{"compound": "β-copper(I) chloride", "system": "(10-10) surface plane, 13.3 Å thick film", "method": "DFT-PBEsol", "remark": "doubtful: it includes the strain energy of another functional's geometry", "surface energy σ [J/m^2]": -0.09}
{"compound": "CoNiSi4", "space_group": "R-3m, #166", "system": "(11-20) surface plane, 5.7 Å thick film", "method": "DFT-PBEsol", "WF [eV]": 4.94}
{"compound": "Cs2SnCl2I4", "space_group": "I4/mmm, #139", "method": "DFT-PBE", "formation energy [eV atom⁻¹]": -1.40}
{"compound": "InAlPAs", "space_group": "Pm", "method": "DFT-r2SCAN", "calculated largest eigenvalue gap in the neighborhood of the Fermi level [eV]": 1.434, "calculated HOMO-LUMO energy gap ΔE_HL [eV]": 1.434}
{"compound": "orthorhombic dinickel germanide", "system": "(001) surface plane, 14.6 Å thick film", "method": "DFT-PBE", "avg. NN distance r_NN [Å]": 2.392, "separation of the film's two opposite outermost atomic planes [Å]": 13.30, "shortest nearest-neighbor distance [Å]": 2.257}
{"compound": "Zn2SSe", "space_group": "P6_3mc, #186", "system": "(10-10) surface plane, 3.4 Å thick film", "method": "DFT-PBE", "ionization potential [eV]": 5.78}
{"compound": "YZrPt2", "space_group": "Amm2, #38", "system": "(010) surface plane, 5.3 Å thick film", "method": "DFT-PBEsol", "WF [eV]": 3.82}
{"compound": "WMoS2Se2", "space_group": "P-6m2, #187", "method": "DFT-PBE", "calculated largest eigenvalue gap in the neighborhood of the Fermi level [eV]": 0.850, "calculated HOMO-LUMO energy gap ΔE_HL [eV]": 0.850, "experimental value": "WMoS2Se2 (alloy, P63/mmc): optical gap 1.74 eV (nanostructure, UV-Vis absorbance)"}
{"compound": "silver", "system": "(0001) surface slab, approx. thickness 7 Å, Pd instead of the outermost Ag", "method": "DFT-PBEsol", "WF [eV]": 5.41}
{"compound": "KAu4Ge2", "space_group": "I4/mcm, #140", "method": "DFT-r2SCAN", "remark": "doubtful: it includes the strain energy of another functional's geometry", "formation energy [eV atom⁻¹]": -0.08}
{"compound": "Sc3TiN4", "space_group": "Pm-3m, #221", "system": "Ga incorporated on the Ti sublattice, substitution level 1/4", "method": "DFT-PBE", "substitution energy E_sub [eV]": 4.20}
{"compound": "LiCoF4", "space_group": "P2_1/c, #14", "system": "(010) surface plane, 7.2 Å thick film", "method": "DFT-PBE", "remark": "not the ground state", "electron affinity (EA) [eV]": 7.33}